DFT results

According to PBEsol, In2PAs (Pm) ((001)-plane biaxial strain: +0.5%) has a volume of 27.0 Å³ per atom. At the revPBE level, HfZrMo2N4 (Pmm2) (Pmm2 order with 62% unlike pairs) (remark: doubtful: it includes the strain energy of another functional's geometry) shows a ΔE relative to the Pmm2 ordered structure (46% unlike pairs) of -142.9 meV atom⁻¹. At the RPBE level, vanadium monoselenide (Cmcm) (applied [010]–[001] shear of +1.5%) shows a maximum spin magnetic moment on a single atom of 2.224 μ_B. According to PBEsol, Pd3Sn (Pmmn) ((100)-plane biaxial strain: -0.8%) has a volume of 15.6 Å³ per atom. Experimentally, unstrained Pd3Sn (Pm-3m) has a volume of 15.61 Å³/atom (diffraction). At the PBE level, a 2D sheet of nickel bromide shows a magnetic moment per atom of 0.67 μB/atom. At the PET-OMat-S (machine-learned potential) level, TiTa2Al9 (Fmmm) ((001)-plane biaxial strain: +0.5%) shows a lowest Γ-point phonon frequency excluding acoustic modes (imaginary reported as negative) of 81.84 cm⁻¹. According to PBE, GaAl2PAs2 (P3m1) (remark: doubtful) has a static k value of 12.4. According to PBE, CuNiRh2F12 (P-1) has a crystallographic density Dx of 4.584 g cm⁻³, a mean nearest-neighbour distance of 1.953 Å, a unit-cell parameter a of 5.062 Å, a b-axis lattice constant of 5.399 Å, a lattice constant c of 8.764 Å and an average of the 6 shortest interatomic distances from the Ni site of 1.980 Å. According to PBEsol, B20 nickel monosilicide (P2_13) (uniaxial [111] strain of +1.2%) has a volume of 11.2 Å³ per atom. Measurements on unstrained NiSi (Pnma) find a volume of 12.09 Å³/atom (diffraction). According to PBE+D3(BJ), Cd2Hg2Cl3I5 (Pmm2) ((001)-plane biaxial strain: +2%) has a calculated energy gap of 1.17 eV. According to PBE+D3(BJ), 1T-platinum diselenide ((0001)-plane biaxial strain: -2%) (remark: without LO-TO splitting) has a top zone-centre optical mode of 220 cm⁻¹. According to GFN1-xTB (tight binding), SnSi7C8 (Cm) (uniaxial [001] strain of -1.5%) has a hole effective mass (harmonic mean over directions) of 1.203 m_e.